Task: estimate the HSE06 result for ScCrIr6 (space group P4/mmm) (at the lattice parameters of TiCrIr6).
Answer: calculated Eg 0.00 eV

Q: What does BLYP give for mitrofanovite Pt3Te4 (pressurized to 1 GPa)?
A: The calculated Eg is 0.00 eV.
In experiments on Pt3Te4 (trigonal layered mitrofanovite, R-3m) at ambient pressure, the band gap is 0 eV (metallic, no gap).

Task: estimate the revM11 result for monoclinic strontium aluminate (under biaxial strain of -0.5% in the (010) plane).
Answer: calculated Eg 11.45 eV
Experimentally, unstrained SrAl2O4 (P21) has an optical gap of 6.5 eV (onset of fundamental absorption in VUV spectra).

Task: estimate the vdW-DF2 result for CaZnO2 (space group Pmmn) (under biaxial strain of +1.2% in the (001) plane).
Answer: calculated Eg 2.73 eV

Task: estimate the optB86b-vdW result for GeC (germanium carbide) (space group P-4m2).
Answer: calculated Eg 0.00 eV

Task: estimate the optB86b-vdW result for TiAu2 (space group P6/mmm).
Answer: calculated Eg 0.00 eV

Q: What does HSE06+D3(BJ) give for C12H16CdN2Te8 (space group C2/m)?
A: The calculated Eg is 0.00 eV.

Q: What does HSE06@PBE give for Sr3CaSe4 (space group Pm-3m) (+3.38% shear strain between [110] and [001])?
A: The calculated Eg is 3.01 eV.

Q: What does r2SCAN0 give for CSe2 (carbon diselenide) (space group P42/mnm) (pressurized to 1.5 GPa)?
A: The calculated Eg is 3.18 eV.

Task: estimate the PBEsol result for CuAg2NbS3Te (space group Cc).
Answer: calculated Eg 1.27 eV

Task: estimate the HSE06 result for Mg2Be2ZnTe5 (space group R3m) (pressurized to 2 GPa).
Answer: calculated Eg 0.00 eV

Q: What does HSE06 give for IrNi3Co6Al2 (space group P3m1)?
A: The calculated Eg is 0.00 eV.

Q: What does rVV10 give for C10H10Cl2HgN6O2 (space group P-1)?
A: The calculated Eg is 2.22 eV.

Q: What does WC give for Pd2CuIn (space group P4/mmm) (+2% (110) biaxial strain, out-of-plane dimension fixed)?
A: The calculated Eg is 0.00 eV.

Q: What does PBEsol give for YScSe2O6F2 (space group Pm) (+1.6% biaxial strain in the (010) plane, other dimensions held)?
A: The calculated Eg is 3.72 eV.

Q: What does r2SCAN give for C10H10FeN4O10 (space group P-1) (pressurized to 4.5 GPa) (remark: doubtful: the cells may be in different spin or electronic states, so their differences needn't come from the stated change)?
A: The calculated Eg is 0.36 eV.